Simulation summary

Experiment gives unstrained Li2O (Fm-3m) a volume of 8.18 Å³/atom (diffraction). Calculations on Li₂O (No. 225) (-3% (110) biaxial strain) with rigid-ion Morse (force field) yield a mean atomic volume of 8.0 Å3/atom.
Calculations on MnCu₄In (No. 216) (+2% uniaxial deformation along [110]) with GGA-PBEsol (remark: without LO-TO splitting) yield an ω_max(Γ) of 342 cm-1.
Experiment gives Al (Fm-3m) a density of 2698 kg/m³ (293 K). With r²SCAN, we obtain for Al (P6/mmm) a crystal density of 2.720 g cm⁻³, an average nearest-neighbor distance of 2.670 Å, an a-axis length of 4.551 Å, a unit-cell edge length c of 2.755 Å and an Al-site bond distance averaged over the first neighbor shell of 2.829 Å.
With SOGGA, we obtain for CsCl-type PdIn (+2.25% [111] uniaxial strain, lateral dimensions fixed) an average DOS within approximately ±0.2 eV of the Fermi level of 0.348 states/eV per atom, a mean magnitude of the group velocity on the Fermi surface of 10.02 10⁵ m/s, an energy relative to the unstrained structure of 5.479 meV per atom and a uniaxial stress (tension positive) of 4.662 GPa.
With HSE, we obtain for Cd3Al3Sb2AsSe3 (Cm) a calculated Eg of 1.54 eV.
With r²SCAN, we obtain for In₆NbSbTe₄ (No. 12) a calculated Eg of 0.00 eV.
With DFT-LDA, we obtain for BaAu₂SnTe₄ (No. 23) (remark: doubtful: it includes the strain energy of another functional's geometry) a formation enthalpy of -0.42 eV per atom.
With r²SCAN, we obtain for Zn2SnSiO6 (R3) a hole eff. mass (directional harmonic avg.) of 2.430 m₀.
With GGA-PBEsol, we obtain for KCo₂P₂ (No. 139) an average DOS within approximately ±0.2 eV of the Fermi level of 0.446 states/eV per atom.
Calculations on Ta₂Nb₃W (No. 8) with GGA-PBEsol yield a compression modulus of 208 GPa.
As measured, unstrained CuAlO2 (R-3m) has a volume of 10.04 Å³/atom (diffraction). With rigid-ion Morse (force field), we obtain for 3R-CuAlO₂ (-1% (11-20) biaxial strain) a mean atomic volume of 9.7 Å3/atom.
With GGA-PBEsol, we obtain for Cu2GeSe3 (Imm2) (on the lattice of Cu2GeS3) an average nearest-neighbor distance of 2.246 Å and an average nearest-neighbor distance at the 4-coordinate Se site of 2.272 Å.